We ran HISS on the (11-20) facet of La2LuO6Sc (P-6m2) (film 7.5 angstroms in thickness) and found that its calculated minimum direct band gap is 4.850 eV. Measurements on undoped AlSb (cubic, F-43m) find a band gap of 1.62 eV (298 K). When a Br(Sb) center in AlSb (1 of 16 replaced) is calculated with DFT (LDA) (remark: doubtful: the moment doesn't fit the electron count, so bands are partly filled on this k-mesh), the calculated width of the largest electronic gap close to EF is 0.697 eV and the calculated occupied-unoccupied gap is 0.000 eV. We ran DFT-PBEsol on CdPd3 (Pm-3m) and found that its calculated band gap is 0.00 eV. When LaPd2Sb2Zr (P-3m1) is calculated with DFT-HSE06 (remark: doubtful: it includes the strain energy of another functional's geometry), the ΔHf is -1.15 eV/atom. When a Cd(In) center (site 2 of 3) in Al3As8Ga2In3 (P222) (1 of 6 replaced) is calculated with DFT (LDA) (remark: doubtful: it includes the strain energy of another functional's geometry), the ΔE_sub is 0.88 eV. We ran r2SCAN+rVV10 on a neutral Pd vacancy in CoPdZn6 (P4/mmm) (32-atom cell) and found that its density of states within about 0.4 eV of the Fermi energy is 0.468 states/eV per atom. We ran DFT (LDA) on the (10-11) surface of Co4Cu (R-3m) (8.5 Å film) (remark: doubtful: it includes the strain energy of another functional's geometry) and found that its specific surface energy is 3.33 J m⁻². We ran SevenNet-l3i5 (machine-learned potential) on BaPt2Sn6Sr (Amm2) and found that its transverse sound velocity vt of the polycrystalline aggregate is 1.156 km s⁻¹ and its Debye temperature from elastic constants is 129.4 K. When Zr substituting for Pd in B2 PdAl (Pm-3m) (1 in 16) is calculated with MS-PBEl, the density of states within about 0.4 eV of the Fermi energy is 0.418 states/eV per atom. We ran DFT-r2SCAN on Al4GaIn3N6P2 (Cm) and found that its mixing enthalpy with respect to Cmm2 Ga2Al2N3P and Cmm2 In2Al2N3P is 16.38 meV/atom. When HfSeTe (Cm) is calculated with rVV10, the density of states within about 0.4 eV of the Fermi energy is 0.218 states/eV per atom. When CdHgSSe (Cm) is calculated with PET-OMAD-S (machine-learned potential), the shear modulus (VRH average) is 14.58 GPa, the isotropic Young's modulus in the Voigt–Reuss–Hill (VRH) scheme is 40.16 GPa, the highest phonon frequency at q = 0 for the cell used in the calculation is 266.7 cm^-1, the mixing enthalpy with respect to R3m Hg2SSe and R3m Cd2SSe is 6.200 meV/atom, the νH is 0.377 and the aggregate compressional wave velocity VP is 3.344 km s⁻¹. We ran DFT-HSE06 on the (001) facet of S3Sc2 (Fddd) (film 21.8 angstroms in thickness) and found that its average distance from each atom to its closest neighbor is 2.524 Å, its distance between the top and bottom atomic planes of the slab is 20.22 Å and its smallest interatomic separation is 2.432 Å. We ran HSE06+D3(BJ) on a freestanding sheet of HfTe6Ti2 (P-31m) (2-layer) and found that its density of states within about 0.2 eV of the Fermi energy is 0.279 states/eV per atom. When a neutral P(Ga) center (site 2 of 6) in As2Ga3P (P3m1) (36 atoms/cell) is calculated with GW (G0W0@r2SCAN), the calculated width of the largest electronic gap close to EF is 0.655 eV and the calculated occupied-unoccupied gap is 0.655 eV. We ran PBEsol+DMFT on the (11-20) surface of TiMoC (R3m) (4.5 Å film) and found that its maximum dynamically screened moment of a d shell in the paramagnetic state is 0.255 μB, its largest instantaneous d-electron local moment is 1.787 μB and its quasiparticle mass renormalisation is 1.230. We ran DFT-PBEsol on a neutral Mg vacancy in MgZr2Al (I4/mmm) (32-atom cell) and found that its density of states within about 0.4 eV of the Fermi energy is 0.891 states/eV per atom. When the (100) facet of AlCu5Ni2Pt2 (C2) (film 8.4 angstroms in thickness) is calculated with DFT-PBEsol, the workfunction is 5.07 eV. We ran r2SCAN+SOC on Ru5Ir (P-62m) and found that its ΔHf is -0.04 eV/atom. We ran DFT-HSE06 on the (001) facet of Au4Si (C2221) (film 11.7 angstroms in thickness) and found that its calculated band gap is 0.00 eV. When Ir3Pt (I4/mmm) is calculated with DFT-r2SCAN, the density of states within about 0.4 eV of the Fermi energy is 1.060 states/eV per atom. When the (100) facet of ordered SnS0.2Se0.8 (I4/mmm) (film 6.3 angstroms in thickness) is calculated with DFT (LDA) (remark: doubtful: it includes the strain energy of another functional's geometry), the specific surface energy is 0.61 J m⁻². When the (001) facet of AgF4Pd (P21/c) (film 11.2 angstroms in thickness) is calculated with DFT-PBEsol, the valence band maximum below the vacuum level is 6.82 eV. When VIn4 (Im-3m) is calculated with BEEF-vdW (remark: doubtful: it includes the strain energy of another functional's geometry), the ΔHf is 0.13 eV/atom. When the (0001) facet of BaPb3 (R-3m) (film 14.3 angstroms in thickness) is calculated with DFT (LDA), the workfunction is 3.54 eV. When the (110) facet of CuPd8 (I4/mmm) (film 11.5 angstroms in thickness) is calculated with DFT-PBEsol, the specific surface energy is 1.89 J m⁻². We ran DFT-r2SCAN on CuGe2IrLa (I-4m2) and found that its V/N is 18.6 Å^3/atom. When a Sr(La) center in BaLaNO (R3m) (1 of 7 replaced) is calculated with DFT-HSE06, the calculated width of the largest electronic gap close to EF is 1.745 eV, the calculated occupied-unoccupied gap is 0.000 eV and the largest on-site spin moment is 0.120 μB. When AgAuMgTi (F-43m) is calculated with DFT-PBEsol, the density of states within about 0.4 eV of the Fermi energy is 0.611 states/eV per atom. In experiments on MgSiP2 (I-42d), the band gap is 2.34 eV (chalcopyrite, UV-vis-NIR transmittance). We ran DSH on chalcopyrite MgSiP2 (I-42d) and found that its calculated width of the largest electronic gap close to EF is 2.209 eV and its calculated occupied-unoccupied gap is 2.209 eV. We ran DFT-HSE06 on the (11-20) surface of RbGaSbH (P3m1) (4.4 Å film) and found that its EA is 2.35 eV. We ran PET-MAD-S 1.6 (machine-learned potential) on a Nb(Ta) center (site 2 of 3) in MoTa6 (I4/mmm) (1 of 30 replaced) and found that its ΔE_sub is -0.02 eV.